Calculated properties

When a neutral missing Pt atom in rhombohedral Pt₂CuGa₃ (space group R-3c, no. 167) (24-atom supercell, referenced to the pure elements) is calculated with r²SCAN, the E_f is 2.47 eV. We ran HSE on a (110) slab of tetragonal Ir₄CuAl₅ (space group P4/mmm, no. 123) (d_slab = 8.4 Å) and found that its N(E) within ~0.2 eV of EF is 0.294 states/eV per atom. We ran r2SCAN+SOC on a substitutional Cr impurity at the Pt site in cubic PtN₂ (space group Pa-3, no. 205) (1-in-8 replacement) (remark: doubtful: the moment doesn't fit the electron count, so bands are partly filled on this k-mesh) and found that its total spin magnetic moment of the cell is 2.986 μ_B, its maximum local spin moment is 2.932 μ_B and its max. abs. orbital moment on a single atom is 0.016 μ_B. We ran PET-OMat-S (machine-learned potential) on tetragonal ordered W₂.₅Mo₀.₅Al (space group P-4m2, no. 115) and found that its elastic stiffness c44 is 90.02 GPa, its Poisson's ratio (Voigt–Reuss–Hill average) is 0.290, its longitudinal sound velocity vl (polycrystalline) is 5.271 km s⁻¹, its vt (polycrystal) is 2.869 km s⁻¹ and its elastic-constant Debye temperature TD is 381.3 K. When rhombohedral La₈As₃NS₃ (space group R-3m, no. 166) is calculated with r²SCAN, the atomic volume is 28.3 A^3/atom. When Hg substituting for Al (next to 2 Ni and 6 Ru) in Ru6NiAl7 (space group R-3) (1 in 14) is calculated with DFT-LDA (remark: doubtful: it includes the strain energy of another functional's geometry), the substitutional energy is 3.05 eV. We ran TM on orthorhombic Hf₂NbAl (space group Cmcm, no. 63) (remark: doubtful: it includes the strain energy of another functional's geometry) and found that its ΔEf is -0.22 eV per atom. When a (0001) slab of hexagonal Au₂Sn₃ (space group P6₃/mmc, no. 194) (d_slab = 6.6 Å) is calculated with r²SCAN, the calculated electronic band gap is 0.00 eV. We ran WC on a (11-20) slab of hexagonal SrHOBr (space group P6₃mc, no. 186) (d_slab = 8.3 Å) and found that its E_vac − E_CBM is 1.29 eV. When a sheet of HfPtSe2Te2 (space group Cm) (1 layer) is calculated with r2SCAN+D3(BJ), the cleavage energy is 0.37 J/m². When a substitutional Ge impurity at the Sb site in hexagonal Sr₃BSbO₃ (space group P6₃/mmc, no. 194) (1-in-6 replacement) is calculated with r²SCAN, the length of lattice vector a is 5.335 Å, the lattice parameter c is 13.67 Å, the average nearest-neighbor distance at the 8-coordinate dopant site is 3.403 Å and the volume change per atom is -0.406 %. We ran GGA-PBEsol on tetragonal BaSiN₂ (space group I-42d, no. 122) and found that its atomic volume is 14.2 A^3/atom. When BaSiN2 (Cmce) is measured, the volume is 15.09 Å³/atom (150 K, diffraction). When a substitutional Mo impurity at the Nb site (next to 12 Nb, 1 Pd and 1 W) in tetragonal Nb₆WPd (space group I4/mmm, no. 139) (1-in-24 replacement) is calculated with HSE, the N(E) within ~0.4 eV of EF is 0.643 states/eV per atom. We ran r2SCAN+SOC on monoclinic YCu₆Ga₆ (space group C2/m, no. 12) and found that its N(E) within ~0.4 eV of EF is 0.239 states/eV per atom. When a neutral Ga-on-As antisite defect (next to 4 Al) in orthorhombic ordered Ga₀.₇₅Al₀.₂₅P₀.₇₅As₀.₂₅ (space group Pmm2, no. 25) (32-atom supercell, referenced to the pure elements) is calculated with r²SCAN, the E_f is 3.16 eV. We ran LAK on tetragonal ordered Sc₀.₃₇₅Ga₀.₆₂₅N (space group I-4m2, no. 119) and found that its strong-absorption onset (α = 10 μm⁻¹) is 4.218 eV, its reflectance R at λ = 589 nm is 17.75 %, its refractive index n (λ = 589 nm) is 2.456, its imaginary part of the refractive index at 589 nm is 0.000, its refractive index n (λ = 193 nm) is 2.564 and its imaginary part of the refractive index at 193 nm is 1.813. We ran r²SCAN on a neutral missing O atom (site 2 of 2) in orthorhombic Ca₂VO₃ (space group Immm, no. 71) (36-atom supercell, referenced to the pure elements) and found that its E_f is 6.58 eV. When a (010) slab of monoclinic MgBe₂Se₃ (space group Cc, no. 9) (d_slab = 17.3 Å) is calculated with HSE, the ionization potential is 6.37 eV. When orthorhombic ZrTiTaGe₂ (space group Cmmm, no. 65) is calculated with HSE, the vt (polycrystal) is 3.358 km s⁻¹ and the elastic-constant Debye temperature TD is 430.3 K. We ran optPBE-vdW on a neutral missing Mg atom (13-fold site) in hexagonal Mg₆In₂Ga (space group P-62m, no. 189) (27-atom supercell, referenced to the pure elements) (remark: doubtful: it includes the strain energy of another functional's geometry) and found that its E_f is 0.55 eV. We ran HSE on tetragonal Ba₂Sr₂P₂O (space group I4/mmm, no. 139) and found that its elastic stiffness c44 is 24.58 GPa, its Poisson's ratio (Voigt–Reuss–Hill average) is 0.237, its longitudinal sound velocity vl (polycrystalline) is 4.589 km s⁻¹, its vt (polycrystal) is 2.695 km s⁻¹ and its elastic-constant Debye temperature TD is 291.6 K. We ran r²SCAN on orthorhombic ordered Hf₀.₅Zr₁.₅MoSi₂ (space group Amm2, no. 38) and found that its N(E) within ~0.4 eV of EF is 0.358 states/eV per atom, its polycrystalline shear modulus in the Voigt-Reuss-Hill approximation is 111.6 GPa, its E_Hill is 275.9 GPa, its mixing enthalpy with respect to P4/mbm Hf₂MoSi₂ and P4/mbm Zr₂MoSi₂ is 0.440 meV per atom, its Poisson's ratio (Voigt–Reuss–Hill average) is 0.236 and its longitudinal sound velocity vl (polycrystalline) is 6.610 km s⁻¹. We ran r²SCAN on tetragonal YPd₆Bi (space group P4/mmm, no. 123) and found that its length of lattice vector a is 5.776 Å, its lattice parameter c is 4.132 Å, its density is 11.28 g/cc, its average nearest-neighbor distance is 2.874 Å and its average distance d_avg from Bi to the 12 nearest atoms is 2.909 Å. When a substitutional Hf impurity at the Nb site (14-fold site) in orthorhombic Nb₃N (space group Pnma, no. 62) (1-in-24 replacement) is calculated with r²SCAN, the substitutional energy is -0.36 eV.